Computed values

LDA+SOC gives 1T-SnSe$_2$ (ε$_{biax}$ = -1.2% in the (0001) plane) a theoretical band gap of 0.26 eV. When unstrained SnSe2 (1T layered hexagonal (trigonal), P-3m1) is measured, the band gap is 1.0 eV (optical absorption).
r²SCAN+rVV10 gives SbB$_2$As$_3$ (P$\bar{6}$m2) a theoretical band gap of 0.00 eV.
DFT-LDA gives AlInSb$_2$ (R3m) a theoretical band gap of 0.52 eV.
PBE0@PBE predicts that Ga2AlP3 (P3m1) (-1% uniaxial strain along [0001]) has a theoretical band gap of 2.82 eV.
HSE06@PBE gives ZrGeO$_4$ (Cmmm) a theoretical band gap of 3.23 eV.
HSE06@PBE predicts that PbAl$_2$SnO$_6$ (Imm2) has a theoretical band gap of 1.89 eV.
DFT (PBEsol) predicts that Co$_4$HfNbSi$_4$ (Cmmm) (ε$_{biax}$ = +2.4% in the (010) plane, all other strains zero) has a theoretical band gap of 0.00 eV.
HSE06@PBE predicts that LaLuO$_3$ (P3m1) (ε$_{biax}$ = +2.4% in the (0001) plane) has a theoretical band gap of 5.90 eV. Experimentally, LaLuO3 (Pnma) has an optical gap of 5.6 eV (at an unstated temperature, on a single crystal).